Calculated properties

compound & symmetry & case & measured & functional & remark & result \\
\hline
RbFeIrAs2 & I-4m2 & - & - & PBEsol & doubtful & atomic volume 21.2 Å³/atom \\
Br2 Cl1 In1 & Cm & - & - & r²SCAN+rVV10 & - & calculated VBM–CBM gap 3.32 eV \\
In1 Zn1 Zr2 & P4/mmm & - & - & HSE06 & - & lowest ω_opt(Γ) (< 0 if imaginary) 99.08 cm-1 \\
RhCo4 & I4/m & - & - & r²SCAN+rVV10 & - & atomic volume 11.5 Å³/atom \\
Al2 Sr1 Te4 & I422 & - & - & PBEsol0 & - & calculated VBM–CBM gap 2.82 eV \\
NaLiTe & P4/nmm & - & - & HSE06 & - & calculated direct band gap 3.136 eV \\
F6 Hg1 In1 Rb1 & P312 & using the RbHgScF6 cell parameters & - & DD-r²SCANH+SOC & - & calculated direct band gap 8.321 eV \\
SrCuAs & P63/mmc & - & - & PET-OMat-S (machine-learned potential) & without LO-TO splitting & top zone-centre optical mode 189 cm-1 \\
HInO2 & R3m & - & HInO2 (Pmn21): optical gap 3.7 eV (at an unstated temperature, by diffuse reflectance, on a powder) & AM05 & - & calculated direct band gap 2.404 eV \\
Se2 Sn1 Te2 Zn2 & P2 & - & - & AM05 & - & atomic volume 28.2 Å³/atom \\
Na2Zn2PAs & P-6m2 & - & - & PBEsol & - & VRH shear modulus G 27.21 GPa; Hill-averaged Young's modulus 66.91 GPa; c11 141.8 GPa; c12 49.97 GPa; c13 12.37 GPa \\
Al1 Ga1 N1 P1 & P3m1 & - & - & r2SCAN & - & formation enthalpy -0.62 eV per atom \\
L10 TaIr & - & - & - & r2SCAN & - & unit-cell edge length a 2.871 Å; lattice parameter c 3.842 Å; ρ_calc 19.56 g/cm3; mean nearest-neighbour distance 2.795 Å; min. Ta–1NN distance 2.795 Å; longest Ta–X distance (X = first-shell neighbor) 2.871 Å \\
Pt2CoNiCu2Al4 & Cm & - & - & r2SCAN & - & atomic volume 14.3 Å³/atom \\
C1 Nb2 Pd1 & R-3m & - & - & SevenNet-0 (machine-learned potential) & - & formation enthalpy -0.54 eV per atom \\
Ag1 Ca1 Y1 Zn1 & F-43m & - & - & r2SCAN & - & λ 0.384; electronic MFP λe (T = 300 K) 6.492 nm \\